Simulation summary

Calculations on V_{Sb}[0] (site 2 of 3) in a sheet of Sb₃GaSe₄Te₂ (20-atom cell, from the pure elements) with r2SCAN yield a defect formation energy of 1.08 eV. Calculations on Ge₄Te₃Se (R3m, No. 160) with MACE-MPA-0 (machine-learned potential) yield a volume of 27.3 Å³ per atom. Calculations on the (11-20) surface of trigonal BaSi2 (P-3m1) (4.1 Å film) with PBE yield a distance between the film's outermost nuclei of 2.312 Å. With HSE03, we obtain for a neutral Se-on-S antisite (site 2 of 3) in a sheet of Hf2ZrSeS5 (36-atom cell) an electron affinity of 5.07 eV. With PBE, we obtain for LiRhAl₂(110) surface (Fm3̄m, No. 225) (12.7 Å film) a density of states within about 0.2 eV of the Fermi level of 0.391 states/eV per atom. Calculations on v_{O}[0] (site 4 of 4) in VNb₂TaO₈ (Cmm2, No. 35) (24-atom cell) with PBEsol yield a density of states within about 0.4 eV of the Fermi level of 0.452 states/eV per atom, a spin polarisation near the Fermi level of 29.06 %, a net spin moment of the cell of 5.792 μB and a largest spin moment on one atom of 1.622 μB. With MACE-MPA-0 (machine-learned potential), we obtain for CoPtNiAl₃ (C2/m, No. 12) a shear modulus (Hill average) of 51.21 GPa, a Young's modulus (Hill average) of 140.5 GPa, a Poisson's ratio (Hill average) of 0.371, a longitudinal speed of sound in a polycrystal of 5.430 km/s, a transverse speed of sound in a polycrystal of 2.457 km/s and an elastic Debye temperature of 352.2 K. With SevenNet-0 (machine-learned potential), we obtain for Ti_{Hf} (next to 2 C and 4 N) in Hf₂CN (P1̄, No. 2) (1 in 16) a substitution energy of 0.36 eV. Calculations on Cd2Mg3ZnO6 (P1) with mBJ yield a hole mass (harmonic mean over directions) of 1.862 m_e. With rVV10, we obtain for a sheet of 2H-WTe2 (P63/mmc) (1 layer) an energy of formation of 0.13 eV per atom. Calculations on L1₁-ordered PtCu with PBE yield an energy of formation of -0.16 eV per atom. With LDA, we obtain for SnO (Pmn21) a hole mass (harmonic mean over directions) of 0.856 m_e. With r2SCAN, we obtain for NbO2 (C2/m) a volume of 13.5 Å³ per atom. Measurements on NbO2 (I41/a) find a volume of 11.71 Å³/atom (diffraction). With PBEsol, we obtain for hexagonal tungsten trioxide (P6/mmm, No. 191) a shear modulus (Hill average) of 117.3 GPa, a Young's modulus (Hill average) of 290.9 GPa, an elastic constant C11 of 390.2 GPa, an elastic constant C12 of 91.44 GPa, an elastic constant C13 of 32.45 GPa and an elastic constant C33 of 596.6 GPa. With LDA (VWN), we obtain for a 2D form of SnSSe (C2/m, No. 12) (3 layers) a calculated band gap of 0.75 eV. Experimentally, SnSSe (alloy, P-3m1) has a band gap of 1.59 eV (nanostructure, diffuse reflectance). Calculations on Pb₂SiGeO₈ (Pm, No. 6) with AM05 yield a mean electron mass of 0.77 electron masses.